Ti5Al2C3 MAX phase; DFT-PBE; cell parameter a 3.074 Å; cell length c 48.55 Å [expt.: a = 3.064, c = 48.23 Å (powder, X-ray diffraction)]
monoclinic Ag2Ni3Sn2 (Cm, No. 8); DFT (r2SCAN); cell parameter a 12.10 Å; unit-cell parameter b 4.047 Å; cell length c 5.156 Å; D_calc 8.988 g/cm³; average nearest-neighbour interatomic distance 2.523 Å; conventional unit-cell parameter β 112.9 °
LiScS2 (P3m1), Cl substituting for S (site 6 of 6), 1 in 18; DFT-PBE; cell parameter a 3.965 Å; cell length c 19.84 Å; average distance from the impurity site to the 3 nearest atoms 2.584 Å; ΔV_atom/V_atom -0.740 %
trigonal HfTiSe4 (P-3m1, No. 164), substitutional Sb impurity at the Ti site (Sb(Ti)), sublattice concentration 1/4; PBE+D3(BJ); cell parameter a 3.682 Å; cell length c 11.87 Å; average distance from the impurity site to the 6 nearest atoms 2.714 Å; ΔV_atom/V_atom 4.068 %
monoclinic Ru2GeSi (P2_1, No. 4); DFT-PBE; cell parameter a 4.806 Å; unit-cell parameter b 4.815 Å; cell length c 4.825 Å; D_calc 9.008 g/cm³; average nearest-neighbour interatomic distance 2.428 Å; conventional unit-cell parameter β 91.03 °
titanium dioxide(B) (C2/m, No. 12); DFT (LDA); cell parameter a 12.08 Å; unit-cell parameter b 3.704 Å; cell length c 6.477 Å; D_calc 3.828 g/cm³; average nearest-neighbour interatomic distance 1.839 Å; conventional unit-cell parameter β 107.0 ° [expt.: a = 12.197, b = 3.754, c = 6.535 Å (on the paper's own axes), density = 3.73 g/cm³ (TiO2(B), monoclinic)]
monoclinic AuIn2Sb2 (P2/c, No. 13); DFT-PBEsol; cell parameter a 6.556 Å; unit-cell parameter b 6.522 Å; cell length c 6.499 Å; D_calc 9.119 g/cm³; average nearest-neighbour interatomic distance 2.850 Å; conventional unit-cell parameter β 118.6 °
monoclinic W3S5Se (Cm, No. 8); PBE+D3(BJ); cell parameter a 12.37 Å; unit-cell parameter b 3.178 Å; cell length c 9.561 Å
trigonal Co9Pd5 (P3m1, No. 156), substitutional Fe impurity at the Co site (Fe(Co)) (site 4 of 9), doped with 11.1% iron; DFT-PBEsol; cell parameter a 2.607 Å; cell length c 28.98 Å; average distance from the impurity site to the 12 nearest atoms 2.576 Å; ΔV_atom/V_atom 0.522 %
ZrSnS4 (P2/m); r²SCAN+D3(BJ); cell parameter a 5.896 Å; unit-cell parameter b 3.653 Å; cell length c 6.411 Å; D_calc 4.068 g/cm³; average nearest-neighbour interatomic distance 2.553 Å; conventional unit-cell parameter β 91.54 °
PtCo3Si4 (Amm2); DFT-PBEsol; cell parameter a 3.434 Å; unit-cell parameter b 5.650 Å; cell length c 9.689 Å
hexagonal osmium (P6_3/mmc, No. 194), substitutional Ag (Ag(Os)), 6.25% Ag doping, +1.5% biaxial strain in the (0001) plane; DFT-PBEsol; cell parameter a 2.771 Å; cell length c 4.301 Å; average distance from the impurity site to the 12 nearest atoms 2.763 Å; ΔV_atom/V_atom 0.564 %
antifluorite magnesium stannide (Fm-3m, No. 225); DFT-PBE; cell parameter a 6.810 Å; D_calc 3.518 g/cm³; average nearest-neighbour interatomic distance 2.949 Å; minimum interatomic distance 2.949 Å [expt.: a = 6.77 Å (fluorite type), density = 3.53 g/cm³ (298 K)]
trigonal CdHgSeTe (P3m1, No. 156), substitutional Cl impurity at the Se site (Cl(Se)), doped with 25% chlorine; DFT-PBEsol; cell parameter a 4.518 Å; cell length c 7.308 Å; average distance from the impurity site to the 4 nearest atoms 2.914 Å; ΔV_atom/V_atom 2.677 %
tetragonal Ni3Fe (I4/mmm, No. 139), substitutional Au impurity at the Ni site (Au(Ni)) (site 1 of 2), sublattice concentration 1/24; DFT-PBEsol; cell parameter a 3.509 Å; cell length c 7.034 Å; average distance from the impurity site to the 12 nearest atoms 2.552 Å; ΔV_atom/V_atom 2.140 %
monoclinic Th3B2C3 (P2/m, No. 10); DFT (r2SCAN); cell parameter a 3.741 Å; unit-cell parameter b 3.797 Å; cell length c 9.249 Å [expt.: a = 3.703 Å (single crystal, single-crystal X-ray diffraction, on the paper's own axes)]
rhombohedral MgCdZn2S4 (R3m, No. 160), substitutional Al impurity at the Zn site (Al(Zn)) (site 1 of 2), sublattice concentration 1/8; DFT-PBEsol; cell parameter a 3.942 Å; cell length c 38.65 Å; average distance from the impurity site to the 4 nearest atoms 2.319 Å; ΔV_atom/V_atom 1.302 %
monoclinic Pt3NiGeSi3 (Pm, No. 6), substitutional In impurity at the Si site (In(Si)) (next to 2 Ge, 1 Ni and 5 Pt), sublattice concentration 1/12; DFT-PBEsol; cell parameter a 5.528 Å; unit-cell parameter b 3.576 Å; cell length c 5.953 Å; average distance from the impurity site to the 8 nearest atoms 2.716 Å; ΔV_atom/V_atom 1.761 %
orthorhombic MgZnO2 (Pmn2_1, No. 31), substitutional Ag impurity at the Zn site (Ag(Zn)), in-plane biaxial strain of +1%, (001)-oriented ({100} in the tetragonal setting), 1 of 8 sites doped; DFT-PBEsol; cell parameter a 3.301 Å; unit-cell parameter b 5.527 Å; cell length c 5.540 Å; average distance from the impurity site to the 4 nearest atoms 2.202 Å; ΔV_atom/V_atom 1.628 %
trigonal In5GaN6 (P31m, No. 157); DFT (r2SCAN); cell parameter a 6.038 Å; cell length c 5.626 Å
zincblende SiGe; DFT-PBEsol; cell parameter a 5.539 Å
monoclinic PdTaNbS6 (Cm, No. 8); PBE+D3(BJ); cell parameter a 11.57 Å; unit-cell parameter b 3.238 Å; cell length c 9.818 Å; D_calc 5.695 g/cm³; average nearest-neighbour interatomic distance 2.399 Å; conventional unit-cell parameter β 114.8 °
Mg2HgZnO4 (Pmmm), Sb substituting for Mg (site 1 of 2), under +1% of biaxial strain in the (100) plane, 25% Sb; DFT-PBEsol; cell parameter a 4.666 Å; unit-cell parameter b 4.504 Å; cell length c 4.522 Å; average distance from the impurity site to the 6 nearest atoms 2.383 Å; ΔV_atom/V_atom 5.525 %
In2Al5AsSb6 (P1); DFT-PBEsol; cell parameter a 4.386 Å; unit-cell parameter b 9.746 Å; cell length c 10.69 Å
zincblende scandium nitride; DFT-PBE; cell parameter a 4.895 Å; D_calc 3.339 g/cm³; average nearest-neighbour interatomic distance 2.120 Å; mean Sc–neighbor distance (4 nearest neighbors) 2.120 Å [expt.: ScN (Fm-3m): density = 4.2 g/cm³]
geikielite (MgTiO3) (R-3), Nb substituting for Ti, 12.5% Nb; DFT (r2SCAN); cell parameter a 5.076 Å; cell length c 13.90 Å; average distance from the impurity site to the 6 nearest atoms 1.999 Å; ΔV_atom/V_atom 1.146 %
TaSe2 (P63/mmc), As substituting for Se, 1 in 16; PBE+D3(BJ); cell parameter a 3.424 Å; cell length c 12.59 Å; average distance from the impurity site to the 3 nearest atoms 2.577 Å; ΔV_atom/V_atom -0.615 %
trigonal In2Ga3AlAs6 (P3m1, No. 156), substitutional Hg impurity at the Al site (Hg(Al)), sublattice concentration 1/4; DFT (r2SCAN); cell parameter a 4.102 Å; cell length c 20.45 Å; average distance from the impurity site to the 4 nearest atoms 2.616 Å; ΔV_atom/V_atom 0.714 %
Hf2SSe3 (Pm); r²SCAN+D3(BJ); cell parameter a 6.140 Å; unit-cell parameter b 3.712 Å; cell length c 6.428 Å
TiTaCo6 (P4/mmm), Hf substituting for Ta, 1 in 4; DFT (LDA); cell parameter a 3.536 Å; cell length c 7.045 Å; average distance from the impurity site to the 12 nearest atoms 2.540 Å; ΔV_atom/V_atom 0.518 %
monoclinic SnSi3 (C2/m, No. 12), substitutional Al impurity at the Sn site (Al(Sn)), sublattice concentration 1/8; DFT-PBE; cell parameter a 15.23 Å; unit-cell parameter b 3.928 Å; cell length c 7.058 Å; average distance from the impurity site to the 4 nearest atoms 2.517 Å; ΔV_atom/V_atom -1.450 %
α-Si3N4 (P31c), S substituting for N (site 4 of 4), 1 in 16; DFT (r2SCAN); cell parameter a 7.830 Å; cell length c 5.661 Å; average distance from the impurity site to the 3 nearest atoms 2.168 Å; ΔV_atom/V_atom 2.851 %